Simulation summary

| compound | space group | case | theory | theoretical bandgap [eV] | measured |
|---|---|---|---|---|---|
| half-Heusler LuNiSb | F-43m | +3.6% biaxial strain in the (111) plane | GGA-PBE | 0.00 | - |
| BaCaHfZrO6 | I-4 | +1% biaxial (100) strain at constant perpendicular cell length | PBE0@PBE | 6.33 | - |
| HfSiC2 | Pm | - | GGA-PBEsol | 0.32 | - |
| MgZn2SSe2 | P3m1 | with the lattice vectors of CdZn2SSe2 | PBE0 | 3.29 | - |
| Hf2TiSnS8 | - | freestanding sheet, biaxial in-plane strain ε = +3.2% | HSE | 1.59 | - |
| CdZnTeSe | R3m | strained +3.6% in shear between [1-100] and [0001] | HSE06@PBE | 1.53 | - |
| iron difluoride | P42/mnm | - | mBJ | 3.30 | - |
| Zn4GeSiO8 | I-4 | under uniaxial strain of +4.5% in the [100] direction | HSE06@PBE | 4.17 | - |
| Cs2Pb2Cl3Br3 | P-4m2 | +2% biaxial (001) strain at constant perpendicular cell length | GGA-PBEsol | 1.72 | unstrained CsPbBr1.5Cl1.5 (alloy, Pnma): band gap = 2.6 eV (diffuse reflectance) |
| rhombohedral barium metatitanate | R3m | +3% axial strain along [0001] at fixed cross-section | GW (G₀W₀@PBE) | 4.16 | unstrained BaTiO3 (perovskite, P4mm): band gap = 3.3 eV (approximate) |
| C | R-3 | - | PBEsol+D3(BJ) | 3.57 | C (diamond, Fd-3m): band gap = 5.5 eV |
| Bi4AsO4I | C2/m | under uniaxial strain of +1.5% in the [001] direction | r²SCANh | 0.92 | - |
| WMoS4 | - | freestanding sheet | GGA-PBEsol | 1.71 | - |
| Ba3ZrTi2O9 | Pmm2 | under uniaxial strain of -2% in the [001] direction | HSE | 3.61 | - |
| Sc2Ru3Ni3C2 | P-4m2 | - | r²SCAN | 0.00 | - |
| Ru6Ir | P-3m1 | - | DFT-LDA | 0.00 | - |